According to GGA-PBEsol, Dy2CuGa (space group P4/mmm) (-0.75% uniaxial strain along [001]) (remark: not the ground state) has a lattice constant a of 3.461 Å, a lattice constant c of 7.003 Å, a density of 9.069 g/cm³, a mean distance to the nearest neighbour of 2.991 Å, a shortest distance from Cu to its first shell of neighbours of 2.971 Å and a longest distance from Cu to its first shell of neighbours of 2.971 Å.
At the PET-OMat-S (machine-learned potential) level, Sn2Pb2HgS5 (space group Cm) shows a formation energy of -0.38 eV/atom.
At the r²SCAN level, MnIn3Mg2S8 (space group R-3m, no. 166) (under 0.5 GPa pressure) shows a change in volume of -0.656 %.
According to rev-vdW-DF2, Al3InP3Sb (space group Pmm2, no. 25) (-1% uniaxial strain parallel to [001]) has a hole mass (harmonic mean over directions) of 0.250 m_e.
According to HSE03, ordered TiSi0.6Ge0.4 (space group Cm, no. 8) (in the Sn5Si3Ge2 lattice) has a theoretical band gap of 0.00 eV.
According to DSH, C6H11F6N2P (space group P21/c, no. 14) has a theoretical smallest direct gap of 8.606 eV.
At the HISS level, NiCo2Ta (space group I-4m2, no. 119) (sheared by +4.5% between the [100] and [001] axes) shows a theoretical band gap of 0.00 eV.
As measured, YPo (Fm-3m) has a volume of 30.53 Å³/atom (diffraction). At the r²SCAN+SOC level, YPo (space group Fm-3m, no. 225) shows a volume of 31.8 Å³/atom.
At the MACE-MPA-0 (machine-learned potential) level, LaNbCo4 (space group F-43m) shows a lowest optical phonon at the zone centre (negative if imaginary) of 94.04 cm⁻¹.
At the SCAN level, CdGeTeO6 (space group P312, no. 149) shows a mean electron effective mass of 0.27 m_e.
According to r²SCAN, TiCsS2 (space group R3m, no. 160) has a spin polarisation near the Fermi level of 96.02 %, a shear modulus (Hill average) of 31.34 GPa, a Young's modulus (Hill average) of 76.67 GPa, an elastic constant C11 of 77.51 GPa, an elastic constant C12 of 11.68 GPa and an elastic constant C13 of 34.00 GPa.
At the HSE level, Ni2CoGe (space group P4/mmm, no. 123) shows a density of states within about 0.2 eV of the Fermi level of 0.329 states/eV per atom, a spin polarisation near the Fermi level of -4.39 % and a largest spin moment on one atom of 1.625 μB.
At the MS-B86bl level, Sn4Ni8CaSr (space group I422, no. 97) (+1.6% isotropic strain within the (110) plane) shows a density of states within about 0.4 eV of the Fermi level of 0.727 states/eV per atom.
At the TASK level, Cd4Mg4Te3SSe4 (space group P1, no. 1) (in the Mg4Pb4Te3SSe4 lattice) shows a theoretical band gap of 2.16 eV.
As measured, unstrained FeGe (B20, P213) has a saturation moment per atom of 0.5 μB (bulk, field-saturated helimagnet). At the r²SCAN-L level, hexagonal FeGe (-3% uniaxial strain parallel to [0001]) shows a net magnetic moment of 0.73 μB/atom.
According to rVV10, C3H5ClN2O (space group P21/c, no. 14) has a mean electron effective mass of 2.08 m_e.
At the PBE0@PBE level, MoWSSe3 (space group Pm, no. 6) (+0.8% uniaxial strain parallel to [010]) shows a theoretical band gap of 1.99 eV.
According to GGA-PBEsol, VInCaF6 (space group P312, no. 149) (-1% uniaxial strain parallel to [0001]) has a net magnetic moment of 0.22 μB/atom.
At the r²SCAN-L level, Ni6TiAs (space group P4/mmm, no. 123) shows a density of states within about 0.2 eV of the Fermi level of 0.580 states/eV per atom.
According to GGA-PBEsol, cubic double perovskite TaCrSr2O6 (ferromagnetic order) has a formation energy of -2.92 eV/atom.
According to r²SCAN, Sn2In3PdAg2Cu4 (space group Pm, no. 6) (+2% uniaxial strain parallel to [001]) has a density of states within about 0.4 eV of the Fermi level of 0.339 states/eV per atom and a uniaxial stress, positive in tension of 1.124 GPa.
At the r²SCAN level, Cd2UO5 (space group C2/c, no. 15) (+1% isotropic strain within the (001) plane) shows a hole mass (harmonic mean over directions) of 2.208 m_e, an energy relative to the unstrained cell of 0.890 meV/atom and a mean in-plane stress, positive in tension of 0.983 GPa.
According to GGA-PBEsol, CuSrSF (space group P4/nmm, no. 129) (-2.4% uniaxial strain parallel to [001]) has a median energy of the optical transitions of 5.914 eV, an energy relative to the unstrained cell of 2.252 meV/atom and a uniaxial stress, positive in tension of -1.676 GPa.
According to SevenNet-0 (machine-learned potential), GaMn3 (space group Pm-3m, no. 221) (remark: doubtful: the cell is unstable against strain in DFT) has a bulk modulus of 100 GPa.
According to GGA-PBEsol, Zn2CdMgO4 (space group Pm, no. 6) (+2% isotropic strain within the (010) plane) has an energy relative to the unstrained cell of 5.303 meV/atom and a mean in-plane stress, positive in tension of 3.504 GPa.
Experimentally, unstrained U3Sb4 (Th3P4 type, I-43d) has an ordered moment of 2.36 μB (for U, U5-6 sites, net moment along [001]). According to r²SCAN, U3Sb4 (space group I-43d) (+2.4% biaxial strain in the (111) plane) has a largest spin moment on one atom of 2.265 μB.
At the PET-OMat-S (machine-learned potential) level, GaZnTi2 (space group P4/mmm, no. 123) shows a lowest optical phonon at the zone centre (negative if imaginary) of 146.5 cm⁻¹.
According to r²SCAN+D3(BJ), SnZrHfTe6 (space group R-3, no. 148) has a formation energy of -0.69 eV/atom.
At the GGA-PBEsol level, YSc3In2N6 (space group Amm2) (-1.2% biaxial strain in the (001) plane) shows an energy relative to the unstrained cell of 4.081 meV/atom and a mean in-plane stress, positive in tension of -4.382 GPa.
According to HSE, LaCu3O4 (space group Pm-3n) has a density of states within about 0.4 eV of the Fermi level of 0.308 states/eV per atom.
Experimentally, unstrained Ti3O5 (C2/m) has a band gap of 0.3 eV (single crystal, 295 K, onset of optical conductivity from polarized reflectivity). At the GFN1-xTB (tight binding) level, gamma-Ti3O5 (sheared by +1.5% between the [010] and [100] axes) shows a theoretical band gap of 0.00 eV.
At the vdW-DF-cx level, HfCs2ClBr5 (space group I4mm, no. 107) (in the Cs2TiClBr5 lattice) (remark: doubtful) shows a hole mass (harmonic mean over directions) of 1.045 m_e.